W3Ru5 in P-6m2 was studied in GGA-PBEsol (remark: without LO-TO splitting), where its highest-frequency Γ mode without LO–TO splitting equals 231 cm⁻¹. Within r²SCAN, YCu2GeAs in I4mm, no. 107 (remark: without LO-TO splitting) is found to have a highest-frequency Γ mode without LO–TO splitting of 242 cm⁻¹. MoSSe in P3m1, no. 156 was studied in rVV10 (remark: without LO-TO splitting), where its highest-frequency Γ mode without LO–TO splitting equals 432 cm⁻¹. As measured, MoSSe (P3m1) has a highest zone-centre phonon of 442 cm⁻¹ (film, 1 layer, 10 K, Raman). rubidium hexafluorotungstate(V) in R-3, no. 148 was studied in GGA-PBEsol (remark: without LO-TO splitting), where its highest-frequency Γ mode without LO–TO splitting equals 677 cm⁻¹. Within PET-OMAD-S (machine-learned potential), NbZrTa2Si2 in I4mm (remark: without LO-TO splitting) is found to have a highest-frequency Γ mode without LO–TO splitting of 380 cm⁻¹. Within PET-OMat-S (machine-learned potential), In3Se2S2 in C2/m (-4.5% biaxial strain in the (001) plane, other dimensions held) (remark: without LO-TO splitting) is found to have a highest-frequency Γ mode without LO–TO splitting of 250 cm⁻¹. CsSnO6I in P312 was studied in HSE (remark: without LO-TO splitting), where its highest-frequency Γ mode without LO–TO splitting equals 713 cm⁻¹. MgHfF6 in Fm-3m, no. 225 was studied in SevenNet-l3i5 (machine-learned potential) (remark: without LO-TO splitting), where its highest-frequency Γ mode without LO–TO splitting equals 658 cm⁻¹. Within rVV10, Sn2ZnO2Cl2 in C2/m (remark: without LO-TO splitting) is found to have a highest-frequency Γ mode without LO–TO splitting of 476 cm⁻¹. TaSiGe in P3212, no. 153 was studied in PET-OMat-S (machine-learned potential) (remark: without LO-TO splitting), where its highest-frequency Γ mode without LO–TO splitting equals 347 cm⁻¹. GeSi3 in Cm, no. 8 was studied in GGA-PBEsol (remark: without LO-TO splitting), where its highest-frequency Γ mode without LO–TO splitting equals 493 cm⁻¹. When Si0.75Ge0.25 (diamond-type random alloy, Fd-3m) is measured, the highest zone-centre phonon is 502 cm⁻¹ (film, 300 K, Raman scattering). alpha-diarsenic tritelluride ((001)-plane biaxial strain: +2%) was studied in DFT-LDA (remark: without LO-TO splitting), where its highest-frequency Γ mode without LO–TO splitting equals 193 cm⁻¹. When unstrained As2Te3 (alpha, monoclinic, C2/m) is measured, the highest zone-centre phonon is 200 cm⁻¹ (powder, 300 K, Raman spectroscopy).